Calculated properties

Calculations on Sr2Fe3O5 (#71) (in the unit cell of Sr2Cu3O5) with DFT (PBEsol) yield a calculated bandgap of 0.00 eV.

With HSE06 hybrid DFT, we obtain for BeTiIrAl (#216) a calculated bandgap of 1.27 eV.

With DFT (PBEsol), we obtain for AgCu2Cl4 (#111) a calculated bandgap of 0.00 eV.

Calculations on CuBiW2O8 (P1) (at 5 GPa) with evGW0@PBEsol yield a calculated bandgap of 2.07 eV. Experimentally, CuBiW2O8 (P1) at ambient pressure has a band gap of 1.8 eV (powder, UV-visible absorption).

Calculations on CF4 (#36) with HSE06+D3 yield a calculated bandgap of 11.73 eV.

Calculations on Sn2ZrS3Te3 (#156) (+1.6% strain along [11-20], no Poisson relaxation) with HSE06 hybrid DFT yield a calculated bandgap of 0.00 eV.

Calculations on TaCoGe (P-43m) with HSE06 hybrid DFT yield a calculated bandgap of 0.00 eV.

Calculations on CsRb2ReO4 (#121) with B1WC yield a calculated bandgap of 2.87 eV.